{"formula": "Ti2CSb", "sg": "P63/mmc, hexagonal", "xc": "AM05", "N(E) within ~0.2 eV of EF [states/eV per atom]": 0.660}
{"formula": "Fe2ZrGe", "sg": "Fm-3m, cubic", "xc": "SevenNet-0 (machine-learned potential)", "bulk elastic modulus [GPa]": 176}
{"formula": "Ge2SnSe2Te2", "sg": "C2/m, monoclinic", "xc": "rev-vdW-DF2", "V/N [Å³ per atom]": 27.2}
{"formula": "CdCu7", "sg": "Fm-3m, cubic", "xc": "GFN1-xTB (tight binding)", "GH [GPa]": 14.23, "Young's modulus (Voigt–Reuss–Hill average) [GPa]": 39.92, "elastic stiffness c11 [GPa]": 79.06, "elastic stiffness c12 [GPa]": 62.83, "elastic stiffness c44 [GPa]": 20.73, "Poisson's ratio from the Hill-averaged bulk and shear moduli": 0.403}
{"formula": "Al4SnRhSc", "sg": "P4/mmm, tetragonal", "case": "(100) plane strained biaxially by -0.5%", "xc": "SOGGA", "V/N [Å³ per atom]": 17.4}
{"formula": "SbNi8CuSn2", "sg": "P3m1, trigonal", "xc": "AM05", "N(E) within ~0.4 eV of EF [states/eV per atom]": 0.728}
{"formula": "Au4B", "sg": "R-3m, rhombohedral", "xc": "SCAN+rVV10", "remark": "doubtful: it includes the strain energy of another functional's geometry", "ΔHf [eV atom⁻¹]": 0.23}
{"formula": "CuCrNb4B4", "sg": "P4/m, tetragonal", "xc": "r²SCAN+rVV10", "calculated band gap [eV]": 0.00}
{"formula": "PdZrGe", "sg": "P63mc, hexagonal", "xc": "DFT (LDA)", "remark": "doubtful: it includes the strain energy of another functional's geometry", "relative energy vs. the Pnma polymorph [meV atom⁻¹]": 96.16}
{"formula": "BiCdBaH", "sg": "P4/nmm, tetragonal", "xc": "SevenNet-l3i5 (machine-learned potential)", "bulk elastic modulus [GPa]": 33}
{"formula": "MgAl2SnO6", "sg": "P-3m1", "xc": "HSE06+D3", "elastic stiffness c33 [GPa]": 50.64, "elastic stiffness c44 [GPa]": 35.36, "Poisson's ratio from the Hill-averaged bulk and shear moduli": 0.216}
{"formula": "PtNi3Nb8", "sg": "C2/m, monoclinic", "xc": "MACE-MPA-0 (machine-learned potential)", "ΔHf [eV atom⁻¹]": -0.16}
{"formula": "SnAlV4", "sg": "I422, tetragonal", "case": "cell parameters taken from Ta4AlSn", "xc": "DFT (r2SCAN)", "⟨dNN⟩ [Å]": 2.341, "mean bond length between the V site and its 5 nearest neighbours [Å]": 2.742}
{"formula": "C2H6Cl5SeTa", "sg": "Cmc21, orthorhombic", "xc": "HSE06+D3", "lattice parameter a [Å]": 8.167, "lattice constant b [Å]": 12.11, "c-axis lattice parameter [Å]": 10.94, "ρ_calc [g/cc]": 2.867, "⟨dNN⟩ [Å]": 1.633}
{"formula": "C12H4F4Cl2Se2", "sg": "P-1, triclinic", "case": "under uniaxial strain of -1% in the [010] direction", "xc": "HSE06+D3", "remark": "doubtful", "directionally averaged hole effective mass (harmonic mean) [m_e]": 1.050}
{"formula": "silicon carbide (SiC)", "sg": "P3m1, trigonal", "case": "under uniaxial strain of +1% in the [1-100] direction", "xc": "hybrid DFT (HSE06)", "calculated band gap [eV]": 2.60, "lab value": "unstrained SiC (phase not stated): band gap 3.26 eV"}
{"formula": "CaC4O4", "sg": "I41/amd", "xc": "hybrid DFT (HSE06)", "V/N [Å³ per atom]": 13.7}
{"formula": "InMg", "sg": "C2/m, monoclinic", "xc": "DFT (LDA)", "N(E) within ~0.2 eV of EF [states/eV per atom]": 0.429}
{"formula": "galena (PbS)", "sg": "Fm-3m", "case": "-0.5% biaxial strain in the (110) plane", "xc": "PBEsol+SOC", "remark": "doubtful: the gap is so narrow that the bands may be crossed or inverted", "calculated band gap [eV]": 0.06, "lab value": "unstrained PbS (Fm-3m): band gap 0.41 eV (powder, diffuse reflectance)"}
{"formula": "NbNaSe2", "sg": "P-6m2, hexagonal", "xc": "DFT (PBEsol)", "V/N [Å³ per atom]": 20.0, "lab value": "NbNaSe2 (P63/mmc): volume 20.10 Å³/atom (diffraction)"}
{"formula": "CoPd6", "sg": "C2/m, monoclinic", "xc": "MACE-MPA-0 (machine-learned potential)", "V/N [Å³ per atom]": 14.9}
{"formula": "SnNiCo", "sg": "P-62m, hexagonal", "xc": "MACE-MPA-0 (machine-learned potential)", "V/N [Å³ per atom]": 14.2, "lab value": "SnNiCo (P63/mmc): volume 12.76 Å³/atom (diffraction)"}
{"formula": "AgCu4Ir", "sg": "P3m1, trigonal", "case": "under uniaxial strain of +1% in the [11-20] direction", "xc": "DFT (LDA)", "E_strained − E_unstrained [meV atom⁻¹]": 0.658, "uniaxial stress (tension positive) [GPa]": 1.739}
{"formula": "Ir3Si4", "sg": "C2/m, monoclinic", "xc": "DFT (PBEsol)", "N(E) within ~0.2 eV of EF [states/eV per atom]": 0.386}